* Ti-Fe-Co-Ga compound TiFeCoGa (space group F-43m, no. 216), (110) face, 6.1 Å slab: PBEsol+DMFT theoretical E_g 0.0 eV
* Zr8CN2 (space group C2/m), (010) surface, 3.8 Å film: MS-B86bl theoretical E_g 0.0 eV
* Rb4IrO4 (rubidium iridium oxide) (space group C2/m, no. 12): HSE03 theoretical E_g 2.0 eV
* TlSe-type InGaTe2 (space group I4/mcm), (100) surface, 12.4 Å film: HSE theoretical E_g 0.6 eV
* Sc2Mn2Fe3CoC2 (space group Fmmm, no. 69): HSE theoretical E_g 0.0 eV
* CuO2Br (space group R-3m), (11-20) surface, 6.3 Å film: HISS (remark: doubtful) theoretical E_g 0.6 eV
* NiCo2Ge2 (space group P-6m2), (11-20) surface, 5.8 Å film: PBEsol+DMFT (remark: not the ground state) theoretical E_g 0.0 eV
* Sn3Si2CGe4 (space group C2, no. 5): TASK theoretical E_g 0.6 eV
* LuSc2CuO6 (lutetium scandium copper oxide) (space group P-1, no. 2): GGA-PBEsol theoretical E_g 0.4 eV
* MgCd3Zn2Te6 (magnesium cadmium zinc telluride) (space group Cm, no. 8): EV93 theoretical E_g 1.5 eV
* Cs2IrFCl5 (space group I4mm), (100) surface, 10.7 Å film: GGA-PBEsol theoretical E_g 0.0 eV
* Co-Ni-Cu compound Co2Ni2Cu (space group P-3m1, no. 164), (10-10) face, 6.4 Å slab: optPBE-vdW theoretical E_g 0.0 eV
* Ca2Ni2Ge (calcium nickel germanide), (100) surface slab, thickness t ≈ 9 Å (ordered-cell indices): HSE theoretical E_g 0.0 eV
* Sr-La-Mg-In compound Sr2La2MgIn3 (space group R3m, no. 160): GGA-PBEsol theoretical E_g 0.0 eV
* Rh-Cu compound RhCu2 (space group P-3m1, no. 164), (0001) face, 6.3 Å slab: HSE theoretical E_g 0.0 eV
* Pd-Sn compound PdSn4 (space group Ccce, no. 68): r²SCAN theoretical E_g 0.0 eV
* Al2NP (space group R3m), (11-20) surface, 3.5 Å film: HSE theoretical E_g 3.6 eV
* titanium diselenide (space group P63/mmc, no. 194): HSE06+D3(BJ) theoretical E_g 0.0 eV; vs lab value: TiSe2 (1T, normal state (1x1x1), P-3m1): band gap 0.08 eV (300 K, ARPES)
* Zr2ZnC (zirconium zinc carbide) (space group Cmcm, no. 63), (001) face, 6.8 Å slab: r²SCAN theoretical E_g 0.0 eV
* NaCa2NTe (space group C2/m): r²SCAN theoretical E_g 0.4 eV
* Ag-Cu compound Ag3Cu, (0001) surface slab, thickness ≈ 9 Å: HSE theoretical E_g 0.0 eV
* TaVMo, (100) film, about 8 Å thick (on the ordered crystal's own axes), with Nb for the outermost V: HSE theoretical E_g 0.0 eV
* Au-Cu compound AuCu8, (101) surface slab, slab thickness ca. 10 Å, Miller indices {311} in the underlying cubic lattice, Mn substitution at the outermost Cu positions: HSE theoretical E_g 0.0 eV
* HfTiMoPd (space group P4mm), (110) surface, 6.8 Å film: HSE theoretical E_g 0.0 eV
* VSn2S5Se (space group Cm): HSE06+D3(BJ) (remark: doubtful) theoretical E_g 0.4 eV
* Ni2AgAl3 (space group P3m1), (11-20) surface, 5.6 Å film: HSE theoretical E_g 0.0 eV
* Sr3MnNi2O9 (strontium manganese nickel oxide) (space group P-3m1, no. 164): vdW-DF2 theoretical E_g 0.0 eV
* NbNi4P2 (niobium nickel phosphide) (space group P42/mnm, no. 136), (001) face, 8.8 Å slab: SOGGA theoretical E_g 0.0 eV
* potassium dichloroiodate(I) (space group C2/c, no. 15), (001) face, 13.0 Å slab: HSE theoretical E_g 3.5 eV
* RbNiInCl6 (rubidium nickel indium chloride) (space group P312, no. 149): HSE theoretical E_g 4.6 eV
* ZrPd5In4 (space group P4/mmm), (101) surface, 13.0 Å film: HSE12s theoretical E_g 0.0 eV
* Ir-Rh-Al compound Ir2RhAl8 (space group Immm, no. 71), (001) face, 17.1 Å slab: HSE12s theoretical E_g 0.0 eV